With LDA, we obtain for szomolnokite (FeSO<sub>4</sub>·H<sub>2</sub>O) a unit-cell edge length a of 6.659 angstrom, a b-axis length of 7.758 angstrom, a c of 7.388 angstrom and a beta of 117.12 °. When it is measured, a = 7.086, b = 7.554, c = 7.78 Å (monoclinic kieserite type (alpha), single crystal, 293 K, C2/c setting, single-crystal XRD, on the paper's own axes).
With r²SCANh, we obtain for antifluorite lithium selenide in Fm-3m a unit-cell edge length a of 5.985 angstrom. Experiment gives Li2Se (Fm-3m) a = 6.002 Å (antifluorite).
Calculations on ZrSnS<sub>3</sub> in Pnma with HSEsol yield a unit-cell edge length a of 9.245 angstrom, a b-axis length of 3.697 angstrom and a c of 13.807 angstrom. In the lab, ZrSnS3 (Pnma) shows a = 9.188, b = 3.717, c = 13.839 Å (diffraction, on the paper's own axes).
Calculations on A15 V<sub>3</sub>Ir with r²SCAN+D3 yield a unit-cell edge length a of 4.732 angstrom. As measured, it has a = 4.785 Å (Cr3Si type).